Simulation summary

Er2OsCd (P4/mmm) | r2SCAN+rVV10 (remark: 4f moments left out) | net magnetic moment μ 0.00 μB/atom
Y3ZrN4 (R-3m) | r2SCAN+rVV10 | shear modulus G 144 GPa | elastic modulus 347 GPa
Cu5 Er4 P7 (No. 121), (103) slab | r2SCAN (remark: perhaps lowered by a distortion) | surface formation energy 1.14 J m⁻²
Ga2SiTe (P-4m2) | the study of doping limits (r2SCAN+rVV10, against HSE06's band edges) | Fermi-level limit for hole doping, measured upward from the top of the valence band 0.18 eV | n-type Fermi-level pinning position below the conduction band edge -0.19 eV
Ni6 Pb5 Y3 (No. 71) | r2SCAN | ΔHf -0.27 eV atom⁻¹
Ba2 Ge1 O4 (No. 139), (001) slab | r2SCAN+U | valence band maximum below the vacuum level 3.08 eV
rutile SnO2 (No. 136) | G0W0 with the Wannier-Mott model (from r2SCAN) (remark: with the binding by the Wannier-Mott model) | calculated optical gap E_opt from G_0W_0 plus the Bethe-Salpeter equation 3.16 eV | lowest direct excitonic transition energy from G₀W₀ and the Bethe–Salpeter equation 3.16 eV [observed: band gap 3.6 eV (300 K, optical)]
In1 O6 Sb1 Zn2 (No. 146) | r2SCAN+rVV10 | density ρ 6.85 g/cm^3 | ΔE vs. competing phases 4 meV per atom | atomization energy per atom 4.33 eV atom⁻¹
PrScO3 (Pnma) | r2SCAN | average volume per atom 13.2 Å3/atom [observed: volume 13.01 Å³/atom (298 K, diffraction)]
Fe1 Ru2 Sn1 (No. 225), (331) slab | r2SCAN+rVV10 | work function φ 4.44 eV
Bi3 S6 Sb1 (No. 11) | r2SCAN+rVV10 | shear modulus G 17 GPa | elastic modulus 44 GPa
C4 N5 Rb1 (No. 14) | r2SCAN | STH level depth 1.53 eV | EST(h⁺) 0.572 eV
Ag2 S3 Se1 Sn1 Zn1 (No. 8) | r2SCAN+rVV10 | bulk elastic modulus 62 GPa
Co1 Ga4 Sm1 (No. 63), (010) slab | RPBE | ΔE_C (RPBE) 3.02 eV | ΔE_O (RPBE) -0.95 eV | carbon adsorption energy minus oxygen adsorption energy calculated with the RPBE functional 3.98 eV
ordered ZnGe0.5Si0.5N2 (No. 4) | r2SCAN+rVV10 (remark: no self-trapped carrier was found) | EST(h⁺) 0.00 eV
Au1 Ho1 In1 (No. 189), face: (0 0 1) | r2SCAN, with faces that a learned potential relaxed and DFT didn't | formation energy of a 5 nm nanoparticle from MLIP-relaxed slabs (no DFT relaxation) -0.622 eV atom⁻¹
Hf2 Si2 Ti1 (No. 127) | r2SCAN | calculated VBM–CBM gap 0.00 eV
Ag2 Ge1 Hg1 S2 Te2 (No. 42), non-spin-polarized | r2SCAN | ΔHf -0.18 eV atom⁻¹
Al1 C3 La3 (No. 14) | r2SCAN, for its lowest face | E_surf 0.52 J m⁻² | ionisation potential (IP) of the facet 2.16 eV
B4 Rh4 Th1 (No. 137) | PBEsol | shear modulus G 104 GPa | elastic modulus 275 GPa
Ba1 Hg1 (No. 221) | r2SCAN | shear modulus G 15 GPa | elastic modulus 38 GPa
F6 Sn1 Zn1 (No. 148) | r2SCAN | average volume per atom 13.3 Å3/atom [observed: volume 13.55 Å³/atom (diffraction)]
Pd15 Th1 Y4 (No. 123) | r2SCAN | calculated VBM–CBM gap 0.00 eV
As2 Bi4 Se3 (No. 164) | r2SCAN | optical dielectric constant calculated with r2SCAN 32.10